Computed values

## OsSi₄As₄ (P1, triclinic)
DFT-r2SCAN results
volume: 18.9 Å^3/atom

## GdTiGe (I4/mmm)
DFT-PBE results
net magnetization: 2.92 μB/atom
experiment: saturation moment per atom 2.333 μB (polycrystal, 10 K, saturation magnetisation)

## γ-UO₂(OH)₂
r²SCAN+rVV10 results
formation energy: -2.30 eV/atom
experiment: formation enthalpy -1531.4 kJ/mol, or -2.2674 eV/atom (γ, monoclinic, 298.15 K)

## R-Nb₂O₅
DFT-r2SCAN results
volume: 14.0 Å^3/atom
experiment: volume 14.64 Å³/atom (diffraction)

## MnTe (P4/nmm, tetragonal)
r²SCAN+rVV10 results
largest atom-resolved magnetic moment: 4.19 Bohr magnetons
μ_0M_s: 0.00 T
energetic preference for ferromagnetism over the lowest-lying alternative ordering: -340 meV per magnetic atom
experiment: MnTe (hexagonal NiAs type, P63/mmc): ordered moment 4.8 μB (for Mn, neutron diffraction)

## GdCr₂B₆ (Immm, orthorhombic)
DFT-r2SCAN results
shear modulus μ: 191 GPa
modulus of elasticity: 452 GPa

## K₂TlBiCl₆ (Pc, monoclinic)
r²SCAN+rVV10 results
net magnetization: 0.00 μB/atom

## Ba₂ZnGa₃ (P6/mmm, hexagonal)
DFT-r2SCAN results
volume: 28.8 Å^3/atom

## ThGeI₆ (P3̄1c, trigonal)
r²SCAN+rVV10 results
net magnetization: 0.00 μB/atom

## SrZn₂N₂ (P3̄m1, trigonal)
AFQMC on cohesion (with the RPA's size correction) results
auxiliary-field QMC cohesive energy E_coh: 3.26 eV/atom
fraction of the cohesive energy due to electron correlation: 59 %

## RbOCN (Pbcm, orthorhombic)
G0W0 with spin-orbit coupling results
calculated band gap: 8.23 eV

## UCuPO (P4/nmm)
DFT-r2SCAN results
volume: 14.8 Å^3/atom
experiment: volume 14.70 Å³/atom (153 K, diffraction)

## La₃FeO (Pm3̄m, cubic)
DFT-r2SCAN results
crystal density: 6.42 g/cm³
E_coh: 4.87 eV/atom
total DOS at the Fermi energy: 0.753 per eV per atom

## CsCdAuS₂ (Cmme, orthorhombic)
r²SCAN+rVV10 results
shear modulus μ: 11 GPa
modulus of elasticity: 28 GPa

## ordered Cs₀.₇₅Li₀.₂₅Pb (Cmcm, orthorhombic)
DFT-PBE results
crystal density: 5.20 g/cm³
energy relative to competing phases: 21 meV atom⁻¹
E_coh: 2.19 eV/atom

## TaPt2Cu (I4/mmm)
DFT-r2SCAN results
formation energy: -0.62 eV/atom

## CaIn₂As₂ (P6₃/mmc, hexagonal)
r²SCAN+rVV10 results
crystal density: 5.27 g/cm³
energy relative to competing phases: -52 meV atom⁻¹
E_coh: 3.50 eV/atom

## Rb₃Hg₂F₇ (I4/mmm, tetragonal)
G0W0@r²SCAN (with r²SCAN's spin-orbit coupling added) results
calculated G0W0+SOC direct band gap: 5.71 eV
calculated ΔE_g (direct minus fundamental, SOC-corrected G0W0): 1.69 eV

## K₂Ni₅P₅ (I4/m, tetragonal)
r²SCAN+rVV10 results
volume: 18.8 Å^3/atom

## CsCoCrF₆ (Imma, orthorhombic)
r²SCAN+U results
net magnetization: 0.00 μB/atom

## LaHBr (R-3m)
vdW-DF3-opt2 results
monolayer ionization potential: 3.89 eV
vacuum level difference across the freestanding monolayer: 0.00 eV
calculated band gap increase from bulk to freestanding monolayer: 0.00 eV
net magnetic moment per unit area of a freestanding monolayer: 0 μB per nm²
exfoliation energy per unit area: 14.2 meV Å⁻²

## VOBr₂ (Imm2, orthorhombic)
r²SCAN+U+rVV10 results
calculated band gap: 1.58 eV

## HfMoO₄(TeO₃) (P1, triclinic)
r²SCAN+D4 results
formation energy: -2.31 eV/atom

## Be₃BN₃ (P6₃cm, hexagonal)
DFT-PBE results
calculated band gap: 0.52 eV

## Na₂Tl₄PbBi (I4/mmm, tetragonal)
DFT-PBEsol results
net magnetization: 0.00 μB/atom

## ScPtIn (P-62m)
DFT-r2SCAN results
crystal density: 10.12 g/cm³
E_coh: 5.06 eV/atom
total DOS at the Fermi energy: 0.75 per eV per atom

## TlAlSe₂ (I4/mcm, tetragonal)
DFT-HSE06 results
calculated band gap: 0.98 eV

## KMnFeF₆ (Pmmm, orthorhombic)
DFT-HSE06 results
electronic band gap at the HSE06 level: 2.07 eV

## V₄Os₂BeSi (C2, monoclinic)
DFT-r2SCAN results
volume: 12.5 Å^3/atom

## CdI2-type GeI2 (P-3m1)
DFT-r2SCAN results
crystal density: 4.80 g/cm³
energy relative to competing phases: -15 meV atom⁻¹
E_coh: 2.44 eV/atom
experiment: cohesive energy 2.31 eV per atom (heats of formation)

## Na2SnO3 (C2/m)
DFT-PBE results
crystal density: 4.67 g/cm³
energy relative to competing phases: -79 meV atom⁻¹
E_coh: 4.16 eV/atom

## B₃Se₂S₃I (P2₁/m, monoclinic)
r²SCAN+rVV10 results
volume: 25.6 Å^3/atom